DFT results

When Ta₄GeAlC₂ (P-6m2, no. 187) is calculated with SevenNet-l3i5 (machine-learned potential) (remark: without LO-TO splitting), the highest-frequency Γ mode without LO–TO splitting is 577 cm⁻¹.
We ran PET-OMAD-S (machine-learned potential) on SnWO5 (Pmn21) (remark: without LO-TO splitting) and found that its highest-frequency Γ mode without LO–TO splitting is 960 cm⁻¹.
When Ag₂PbAsI (P3m1, no. 156) is calculated with DFT-PBE (remark: without LO-TO splitting), the highest-frequency Γ mode without LO–TO splitting is 179 cm⁻¹.
We ran SevenNet-0 (machine-learned potential) on aluminum tantalum niobium selenide (Al₂TaNbSe₈) (C2/m, no. 12) (remark: without LO-TO splitting) and found that its highest-frequency Γ mode without LO–TO splitting is 366 cm⁻¹.
We ran PET-MAD-S 1.6 (machine-learned potential) on Pb₄S₃Se (R-3m, no. 166) (uniaxial [0001] strain of -2.4%, laterally clamped) (remark: without LO-TO splitting) and found that its highest-frequency Γ mode without LO–TO splitting is 242 cm⁻¹.
We ran EAM (force field) on NiCu₂ intermetallic (Fm-3m, no. 225) (remark: without LO-TO splitting) and found that its highest-frequency Γ mode without LO–TO splitting is 243 cm⁻¹.
When a free-standing 2D crystal of titanium sulfide (TiS₂) (same cell size and shape as TiSe₂) is calculated with DFT-r2SCAN (remark: without LO-TO splitting), the highest-frequency Γ mode without LO–TO splitting is 355 cm⁻¹.
When 2H-GaAs (+1.5% equibiaxial strain in (0001)) is calculated with MACE-MPA-0 (machine-learned potential) (remark: without LO-TO splitting), the highest-frequency Γ mode without LO–TO splitting is 236 cm⁻¹. When GaAs (P63mc) is measured, the highest zone-centre phonon is 267 cm⁻¹ (nanostructure, Raman scattering at room temperature).
We ran DFT-PBEsol on Na₂Zn₂CSe (P4mm, no. 99) (remark: without LO-TO splitting) and found that its highest-frequency Γ mode without LO–TO splitting is 488 cm⁻¹.
When lanthanum gold cobalt germanide (LaAuCoGe₂) (I-4m2, no. 119) is calculated with PET-OMat-S (machine-learned potential) (remark: without LO-TO splitting), the highest-frequency Γ mode without LO–TO splitting is 214 cm⁻¹.
When Ga₅Al₂P₂As₅ (R3m, no. 160) is calculated with MACE-MPA-0 (machine-learned potential) (remark: without LO-TO splitting), the highest-frequency Γ mode without LO–TO splitting is 358 cm⁻¹.
We ran DFT (LDA) on 2H-BaMnO₃ (P6₃/mmc, no. 194) (remark: without LO-TO splitting) and found that its highest-frequency Γ mode without LO–TO splitting is 699 cm⁻¹. As measured, it has a highest zone-centre phonon of 653 cm⁻¹ (295 K, far-infrared ellipsometry).
We ran PET-OMAD-S (machine-learned potential) on TiV₄Mo intermetallic (F-43m, no. 216) (remark: without LO-TO splitting) and found that its highest-frequency Γ mode without LO–TO splitting is 402 cm⁻¹.
When ScTaFeCo intermetallic (P4mm, no. 99) is calculated with PET-OMat-S (machine-learned potential) (remark: without LO-TO splitting), the highest-frequency Γ mode without LO–TO splitting is 262 cm⁻¹.
When magnesium bismuth selenide (Mg₄Bi₂Se) (P4/mmm, no. 123) is calculated with DFT (LDA) (remark: without LO-TO splitting), the highest-frequency Γ mode without LO–TO splitting is 266 cm⁻¹.
We ran DFT-PBE on tetragonal PbTiO₃ (P4mm, no. 99) (P = 8 GPa) (remark: without LO-TO splitting) and found that its highest-frequency Γ mode without LO–TO splitting is 600 cm⁻¹. Measurements on PbTiO3 (tetragonal perovskite, P4mm) at ambient pressure find a highest zone-centre phonon of 626.8 cm⁻¹ (ceramic, 300 K, unpolarised Raman).